cesium hexachlororhenate (Cs2ReCl6) (Fm-3m, no. 225)
functional: HSE03
max. atomic spin moment m_s: 2.579 μ_B

Si5GeN8 (Pm)
functional: DFT (PBEsol)
cell parameter a: 7.678 angstrom
cell length b: 2.939 angstrom
c: 7.701 angstrom
ρ_calc: 3.580 g cm⁻³
average nearest-neighbor distance ⟨d_NN⟩: 1.742 angstrom
lattice angle β of the conventional cell: 119.8 degrees

Hf2FeLiF11 (C2/m, no. 12)
functional: PBE+U
max. atomic spin moment m_s: 3.800 μ_B

Ga2InAsSb2 (I-4m2, no. 119), [100] axis strained by +1%, remaining dimensions unchanged
functional: SevenNet-l3i5+D3(BJ) (machine-learned potential)
strain energy: 0.639 meV/atom
axial stress under uniaxial loading (tensile positive): 0.710 GPa

SnGe3Te4 (Cm, no. 8), (001)-plane biaxial strain: -1.5%
functional: DFT (PBEsol)
remark: doubtful: the gap is so narrow that the bands may be inverted
electron effective mass: 0.24 m_e

titanium monosilicide (TiSi) (Cmmm, no. 65), (001)-plane biaxial strain: -1.5%
functional: DFT-LDA
mean density of states in a window of roughly ±0.2 eV centred on E_F: 0.498 states/eV per atom
strain energy: 4.315 meV/atom
avg. in-plane stress (+ = tension): -3.527 GPa

Si3Ge2Sn (P3m1, no. 156), (0001)-plane biaxial strain: +1%
functional: DFT-LDA
frequency of the lowest Γ-point optical mode (negative values denote imaginary frequencies): 59.48 cm^-1

IrPtGeSi (Pm), -0.5% biaxial strain in the (010) plane
functional: DFT (PBE)
cell volume per atom: 15.6 A^3/atom

TiAl2 (Cmmm), +1.2% uniaxial strain along [100]
functional: DFT (PBE)
mean density of states in a window of roughly ±0.2 eV centred on E_F: 0.460 states/eV per atom
strain energy: 1.174 meV/atom
axial stress under uniaxial loading (tensile positive): 1.991 GPa

SnZr2HfO8 (Amm2, no. 38), (010)-plane biaxial strain: -1%
functional: DFT (PBE)
cell parameter a: 3.553 angstrom
cell length b: 7.340 angstrom
c: 10.58 angstrom
ρ_calc: 7.317 g cm⁻³
average nearest-neighbor distance ⟨d_NN⟩: 2.056 angstrom
minimum distance from Sn to its nearest neighbors: 2.058 angstrom

nickel monosilicide (NiSi) (Pmmn, no. 59), -4.5% uniaxial strain parallel to [001]
functional: DFT (PBEsol)
remark: without LO-TO splitting
highest Γ-point phonon frequency: 496 cm^-1
lab value: NiSi (Pnma): highest zone-centre phonon 398 cm⁻¹ (film, Raman scattering at room temperature)

tin monoxide (SnO), 2D sheet
functional: DFT (PBEsol)
remark: doubtful: it includes the strain energy of another functional's geometry
ΔE_f: -1.25 eV/atom

zinc silicon nitride (ZnSiN2) (R3m, no. 160), (0001)-plane biaxial strain: -0.8%
functional: PET-MAD-S 1.6+D3(BJ) (machine-learned potential)
remark: without LO-TO splitting
highest Γ-point phonon frequency: 1032 cm^-1

beta-quartz germanium dioxide (P6222, no. 180)
functional: DFT (PBE)
frequency of the lowest Γ-point optical mode (negative values denote imaginary frequencies): -108.9 cm^-1

ZrSi3C2Ge2 (P3m1, no. 156), pressurized to 4 GPa
functional: DFT (PBE)
mean density of states in a window of roughly ±0.2 eV centred on E_F: 0.293 states/eV per atom

AlGa2InP4 (Cm, no. 8), pressurized to 1.5 GPa
functional: HSE06@PBE
theoretical direct band gap: 2.203 eV